Simulation summary

With optB88-vdW, we obtain for intermetallic CoPt3 (space group P4/nmm, No. 129) a net magnetization of 0.52 μ_B/atom. As measured, Co0.25Pt0.75 (Pm-3m) has a saturation moment per atom of 0.7 μB.
Calculations on lithium calcium iron oxide (LiCaFeO3) (space group C2, No. 5) with DFT-PBEsol (remark: doubtful: it relaxed to a cell whose proportions differ from the given one's by over 8%) yield a net magnetization of 0.00 μ_B/atom.
With DFT-r2SCAN, we obtain for intermetallic MnCo2Ga3 (space group P4/mmm, No. 123) a net magnetization of 0.43 μ_B/atom.
Calculations on intermetallic TiNbMn2 (space group P4/mmm, No. 123) (on the lattice of HfNbMn2) with DFT-PBEsol yield a net magnetization of 0.13 μ_B/atom.
With DFT-PBEsol, we obtain for Ba2MnNiAs2N (space group P1, No. 1) (spins 120° spiral) a net magnetization of 0.00 μ_B/atom.
With v2-sregTM, we obtain for Mn2Al3Ga3 (space group C222) a net magnetization of 0.46 μ_B/atom.
Calculations on intermetallic Zr3Co8In (space group P3m1, No. 156) (spins ferromagnetic) with MS0 yield a net magnetization of 0.64 μ_B/atom.
With DFT-PBEsol, we obtain for cobalt nickel vanadium sulfide (Co4NiVS8) (space group R3m, No. 160) (+3% biaxial strain in the (0001) plane) a net magnetization of 0.08 μ_B/atom.
With DFT-HSE06, we obtain for SrMg2NiF8 (space group P2/m) a net magnetization of 0.17 μ_B/atom.
With DFT-r2SCAN, we obtain for plutonium(III) oxysulfide (space group P-3m1, No. 164) (+2.4% uniaxial strain along [0001]) a net magnetization of 2.00 μ_B/atom.
Calculations on Gd4PdO7 (space group C2/m) with DFT-PBEsol yield a net magnetization of 2.33 μ_B/atom.
Calculations on Ba2MnP2O8 (space group C2/m, No. 12) (-0.8% biaxial strain in the (001) plane) with GAM yield a net magnetization of 0.38 μ_B/atom.
With DFT-r2SCAN, we obtain for intermetallic MnFe2Ni (space group P4/mmm, No. 123) (+1.6% biaxial strain in the (001) plane, other dimensions held) a net magnetization of 2.52 μ_B/atom.
Calculations on gallium palladium manganese nitride (GaPdMn2N) (space group P4/mmm, No. 123) with optB88-vdW+SOC (remark: not the ground state) yield a net magnetization of 0.82 μ_B/atom.
Calculations on BaNiO2 (space group P3121) (spins up-up-down) with DFT-HSE06 yield a net magnetization of 0.17 μ_B/atom.
With DFT-PBEsol, we obtain for cesium erbium sulfide (CsErS2) (space group R-3m, No. 166) a net magnetization of 0.75 μ_B/atom.